First-principles data

* SrPdPtAs2 (P4/nmm): PBEsol elastic constant C33 166.1 GPa, elastic constant C44 36.14 GPa, Poisson's ratio (Hill average) 0.364, longitudinal speed of sound in a polycrystal 4.124 km/s, transverse speed of sound in a polycrystal 1.908 km/s, elastic Debye temperature 237.6 K
* 4H-stannic sulfide, sheet, 3L: SCAN ionization energy 6.98 eV; vs measured: SnS2 (P-3m1): ionisation energy 6.54 eV
* W3Mo2 (Fmmm): PET-OMAD-S (machine-learned potential) volume 15.6 Å³ per atom
* monoclinic ordered Sn0.2Si0.3Ge0.5C (C2): GFN1-xTB (tight binding) (remark: doubtful) hole mass (harmonic mean over directions) 0.863 m_e
* trigonal ordered In0.5Al0.5N (P3m1), Mg-on-Al substitution (site 1 of 3), 1/9 substitution: PBEsol calculated widest gap near the Fermi level 0.873 eV, calculated gap between filled and empty levels 0.000 eV; vs measured: In0.5Al0.5N (alloy, wurtzite, P63mc): optical gap 2.56 eV (film, sputtered on sapphire, degenerate n-type 10^20-10^21 cm-3, Burstein-Moss shifted)
* orthorhombic ordered Cd0.8Hg0.2Se0.4Te0.6 (Imm2), neutral Hg-on-Cd antisite defect (site 2 of 4), 30-atom cell, chemical potentials of the pure elements: r2SCAN formation energy 0.90 eV
* trigonal elemental selenium (P3121): LDA calculated widest gap near the Fermi level 0.441 eV, calculated gap between filled and empty levels 0.441 eV; vs measured: band gap 1.8 eV (hexagonal selenium, quoted experimental value)
* Sn4S5Se3 (P3m1), neutral Sn-on-Se antisite (site 3 of 3), 36-atom cell, from the pure elements: LDA formation energy 1.15 eV
* trigonal ordered K1.5Na0.5TeO4 (P-3m1): r2SCAN density 3.580 g/cm³, mean distance to the nearest neighbour 2.034 Å, lattice constant a 6.040 Å, lattice constant c 7.685 Å, mean distance from Te to its 4 nearest neighbours 1.819 Å
* tetragonal Si2 Sn1 (I-4m2), (1 0 0) slab, 4.1 Å slab, dangling bonds saturated with H: PET-OMAD-S (machine-learned potential) surface energy relative to the bulk and H2 molecules 0.222 J/m²
* HgCd2S2Se (P3m1), (11-20) surface, 8.4 Å film: HSEsol calculated smallest direct gap 2.057 eV
* monoclinic Hg1 Te6 Zn5 (Cm), (0 1 0) slab, 13.0 Å thick layer: r2SCAN ionization energy 5.33 eV